First-principles data

* Ni3Zn2Sn2 (R3m, no. 160): DFT-r2SCAN formation energy -0.19 eV/atom
* RbK3Mn2F12 (P-4m2): r2SCAN+U net magnetic moment 0.00 μB/atom
* C2HO2Br3 (C2/c, no. 15): r2SCAN+rVV10 electron mass (at 3° from the normal to the bc plane) 2.0 m_e, electron mass (along b) 5.0 m_e, electron mass (at 3° from c) 7.4 m_e
* Sc6Mg5Bi (Cmmm): DFT-r2SCAN net magnetic moment 0.00 μB/atom
* SrSiS3 (P21/c, no. 14): r2SCAN+rVV10 field gradient Vzz (Sr) -4.37 ×10²¹ V/m², field gradient's asymmetry (Sr) 0.72, quadrupole coupling size (Sr) 32.2 MHz, highest NQR line (Sr) 5.13 MHz, field gradient Vzz (Si) -3.79 ×10²¹ V/m², field gradient's asymmetry (Si) 0.86
* Co2P2O7 (P21/c): r2SCAN+U bulk over shear modulus 2.17, longitudinal sound speed 6.90 km/s, transverse sound speed 3.69 km/s, mean sound speed 4.12 km/s, Debye temperature 555 K, minimum lattice thermal conductivity 1.6 W/(m K)
* DyNiGe (Pnma): DFT-r2SCAN plasma frequency 3.56 eV, rms Fermi velocity 3.88 ×10⁵ m/s, resistivity times mean free path 16.0 ×10⁻¹⁶ Ω m², lowest plasma frequency 3.13 eV, highest plasma frequency 4.23 eV, resistivity times mean free path along best axis 10.9 ×10⁻¹⁶ Ω m²
* NiFeCrO4 (P4122, no. 91): r2SCAN+U effective density of valence states at 300 K 6.2e+20 per cm³, distance to the next valence band of its spin 0.00 eV, distance to the valence top of the other spin 0.73 eV
* Mg2Ag5Ga5 (C2/m, no. 12): DFT-r2SCAN plasma frequency 6.77 eV, rms Fermi velocity 9.71 ×10⁵ m/s, resistivity times mean free path 11.1 ×10⁻¹⁶ Ω m², lowest plasma frequency 6.14 eV, highest plasma frequency 7.25 eV, resistivity times mean free path along best axis 10.3 ×10⁻¹⁶ Ω m²
* Pd3VSe4 (P-43m, no. 215): r2SCAN+rVV10 permittivity at 633 nm (ε1) 1.5, permittivity at 633 nm (ε2) 9.5
* ponomarevite (K4Cu4OCl10): r2SCAN+U nearest neighbours (Cu–O) 1.92 Å, nearest neighbours (Cu–Cl) 2.25 Å, nearest neighbours (K–Cl) 3.06 Å
* LaCu4P3 (P4/mmm): DFT-r2SCAN volume 15.8 Å³/atom; vs experiment: LaCu4P3 (P4/nmm): volume 15.40 Å³/atom (90 K, diffraction)
* Pt8Zn2Ga (C2/m, no. 12): DFT-r2SCAN nearest neighbours (Pt–Ga) 2.61 Å, nearest neighbours (Pt–Zn) 2.63 Å
* Sc2RhGa2 (P4/mbm, no. 127): DFT-r2SCAN unscreened plasma energy of free electrons 3.37 eV, least unscreened plasma energy over polarisations 2.13 eV, lowest plasmon 15.29 eV, sunlight absorbed by an opaque piece 44 %, daylight through a 10 nm film 22 %, width of hyperbolic range 0.00 eV
* CuZn(SO4)2 (P21/c, no. 14): DFT-r2SCAN electron mass (along c) 5.8 m_e, electron mass (along b) 8.1 m_e
* TlMnGaF6 (P312, no. 149): r2SCAN+U shifted to the HSE06 gap onset of direct absorption at 1 per μm 5.63 eV, theoretical onset above band gap 0.59 eV, onset of direct absorption at 10 per μm 6.73 eV, direct absorption at 589 nm 0.00 per μm, efficiency of an ideal solar cell 0.5 μm thick by direct absorption 0.0 %